Simulation summary

Calculations on Al3Ga2InAs6 (Cm) (-0.5% isotropic strain within the (001) plane) with PET-OMat-S+D3(BJ) (machine-learned potential) yield an E(ε) − E(0) of 0.505 meV/atom and a mean biaxial stress (tension positive) of -0.716 GPa.
With hybrid DFT (HSE06), we obtain for MgHg3Ge2Se8 (C2) (-0.8% biaxial strain in the (001) plane) a theoretical E_gap of 1.35 eV.
Calculations on PaYO4 (I41/amd) (+3% isotropic strain within the (001) plane) with r2SCAN+D3(BJ) yield a mh* (harmonic average over directions) of 1.111 mₑ, an E(ε) − E(0) of 31.05 meV/atom and a mean biaxial stress (tension positive) of 12.45 GPa.
Calculations on MgSiO3 (Imm2) (started as Imm2) with SevenNet-0 (machine-learned potential) yield a lowest Γ-point phonon frequency excluding acoustic modes (imaginary reported as negative) of 169.1 cm-1.
With hybrid DFT (HSE06), we obtain for diamond cubic Si (Fd-3m) a theoretical E_gap of 1.17 eV. In experiments on it, the band gap is 1.17 eV (diamond).
Calculations on CrTi4N5 (Immm) with vdW-DF2 yield a density of electronic states g(E) within roughly 0.2 eV on either side of the Fermi level of 0.475 states/eV per atom, a spin polarization near the Fermi level of -2.51 % and a largest single-site spin moment (m_max) of 2.419 Bohr magnetons.
Calculations on Ti2BiCsO6 (P4/mmm) with MACE-MPA-0 (machine-learned potential) yield an enthalpy of formation of -2.41 eV/atom.
With MACE-MPA-0 (machine-learned potential), we obtain for Pt6Co5Fe (Cmmm) (-1.5% isotropic strain within the (001) plane) a mean atomic volume of 13.4 Å^3/atom.
Calculations on periclase (MgO) (+1.5% [110] uniaxial strain, lateral dimensions fixed) with GW (G0W0@PBE) yield a theoretical E_gap of 6.65 eV. In the lab, unstrained MgO (Fm-3m) shows a band gap of 7.8 eV (direct).
With PET-MAD-S 1.6 (machine-learned potential), we obtain for ZrHfN2 (P4/mmm) an enthalpy of formation of -1.94 eV/atom.
With Tersoff (force field), we obtain for 2H-SiGe (at 2 gigapascals) a mean atomic volume of 20.8 Å^3/atom.
Calculations on sphalerite ZnTe with GW (G0W0@PBE) yield a theoretical E_gap of 1.92 eV. In experiments on it, the band gap is 2.25 eV (cubic, 300 K).
Calculations on ZrGeO4 (P4/nbm) with PBE+U+D3(BJ)-ATM yield a compression modulus of 222 GPa. As measured, ZrGeO4 (I41/a) has a bulk modulus of 238 GPa (high-pressure angle-dispersive powder X-ray diffraction).
Calculations on Mg2Sn3CdO6 (P4mm) with DFT-LDA (remark: doubtful: it includes the strain energy of another functional's geometry) yield an enthalpy of formation of -1.54 eV/atom.
With DFT (PBE), we obtain for MnCdTe2 (Cm) (-1.5% isotropic strain within the (001) plane) a net magnetization of 0.00 Bohr magnetons per atom.
With DFT-LDA, we obtain for Mn2ZnTe3 (P-3m1) (-1.5% uniaxial strain along [0001]) a mean atomic volume of 20.8 Å^3/atom.
With DFT (PBE), we obtain for Rh3Cu3Al2 (R-3m) a density of electronic states g(E) within roughly 0.2 eV on either side of the Fermi level of 0.734 states/eV per atom.
Calculations on Li2Br3 (R-3c) with DFT (PBEsol) yield a crystallographic density Dx of 3.747 g cm⁻³, a ⟨dNN⟩ of 2.594 Å, an a of 6.855 Å, a c-axis lattice parameter of 16.57 Å and a mean distance between the bromine site and the 4 closest atoms of 2.665 Å.
With DFT (PBE), we obtain for AlScLa2O6 (P4/mmm) (at 10 gigapascals) a ΔV/V of -5.096 %.
With vdW-DF, we obtain for Sc3YIn2Ga3As9 (P31m) (remark: doubtful: it includes the strain energy of another functional's geometry) an enthalpy of formation of -0.47 eV/atom.
Calculations on Ni3CdN (Pm-3m) with DFT (PBE) yield an a of 3.861 Å, a crystallographic density Dx of 8.728 g cm⁻³ and a ⟨dNN⟩ of 2.090 Å. Measurements on Ni3CdN (Pm-3m) find a = 3.852 Å (powder).
With DFT (PBEsol), we obtain for Pb2SeTe (P3m1) an enthalpy of formation of -0.29 eV/atom.
With rigid-ion Morse (force field), we obtain for Zn7MgO8 (Pm) (uniaxial strain ε = -1% along [001]) a mean atomic volume of 11.7 Å^3/atom.
Calculations on TaY3O7 (Cmcm) (-1% isotropic strain within the (001) plane) with DFT (PBE) yield a longest center-to-vertex distance in the Y coordination polyhedron of 2.593 Å and an out-of-plane strain ε⊥ for the (001) orientation of 0.716 %.